Simulation summary

Cl2NiOPt (space group C2/c, monoclinic) | DFT (LDA) | computed band gap 0.32 eV
AgAlSe2SiTe2 (space group P1, triclinic) | r2SCANh | computed band gap 2.40 eV
Y2Hf3NbRh6 (space group I4mm) | v2-sregTM | computed band gap 0.00 eV
NbMo2Te6 (space group P-6m2) | DFT (LDA) | computed band gap 0.00 eV
HgPb3SSe3 (space group Pm, monoclinic) | M06-HF | computed band gap 5.60 eV
SrAsP2 (space group P-1), on the lattice of BaAsP2 | B1WC | computed band gap 1.34 eV
AgInTe2 (space group Pna21) | B1WC | computed band gap 1.02 eV; vs experimental value: AgInTe2 (I-42d): band gap 0.96 eV
monoclinic WO3 (space group P21/c) | hybrid DFT (HSE06) | computed band gap 2.90 eV; vs experimental value: band gap 2.6 eV (bulk)
cadmium hafnium nitride (CdHfN2) (space group I41/amd, tetragonal) | hybrid DFT (HSE06) | computed band gap 1.61 eV
Ba4TiRuO8 (space group Cmmm), -0.5% uniaxial strain along [010] | DFT (LDA) | computed band gap 0.00 eV
MnIr2Al (space group P4/mmm) | hybrid DFT (HSE06) | computed band gap 0.00 eV
yttrium lutetium scandium oxide (Y3LuSc2O9) (space group P3m1, trigonal) | DFT (r2SCAN) | computed band gap 3.63 eV
AlIn4N4Sb (space group Imm2, orthorhombic) | hybrid DFT (HSE06) | computed band gap 0.00 eV
vanadium molybdenum oxide (V2MoO8) (space group C2/m, monoclinic), under an applied pressure of 2 GPa | hybrid DFT (HSE06) | computed band gap 0.89 eV
Co4Pt5Cu (space group P4/mmm), +1% biaxial strain in the (001) plane | hybrid DFT (HSE06) | computed band gap 0.00 eV
SrSnO3 (space group Imma), +1.2% uniaxial strain along [010] | hybrid DFT (HSE06) | computed band gap 3.41 eV; vs experimental value: SrSnO3 (Pnma): optical gap 3.88 eV (298 K, direct allowed, undoped sample, UV-visible absorption)
zirconium tungsten niobium carbide (ZrWNbC3) (space group P3m1, trigonal) | HSE12s | computed band gap 0.00 eV
Ru-Ag-Rh-Co compound Ru4AgRh3Co6 (space group Pm, monoclinic) | DFT (PBEsol) | computed band gap 0.00 eV
Co-Fe-Pd-Ni compound Co3FePdNi3 (space group P4mm, tetragonal) | hybrid DFT (HSE06) | computed band gap 0.00 eV
Co-Pt-Ni compound Co6PtNi (space group C2/m, monoclinic), +1.2% strain applied along the [100] axis | hybrid DFT (HSE06) | computed band gap 0.00 eV
Ti-Co compound Ti5Co2 (space group C2/c, monoclinic), under an applied pressure of 10 GPa | hybrid DFT (HSE06) | computed band gap 0.00 eV
Ba-Ga-Sn compound Ba5Ga5Sn (space group P-6m2, hexagonal), (0001) biaxial strain, ε = +1.2% | hybrid DFT (HSE06) | computed band gap 0.00 eV
tristrontium tungstate (Sr3WO6) (space group C2/m, monoclinic), (010) biaxial strain, ε = +1% | r2SCAN0 | computed band gap 5.46 eV
tantalum tin arsenide (Ta6Sn2As) (space group P-62m, hexagonal) | HSEsol | computed band gap 0.00 eV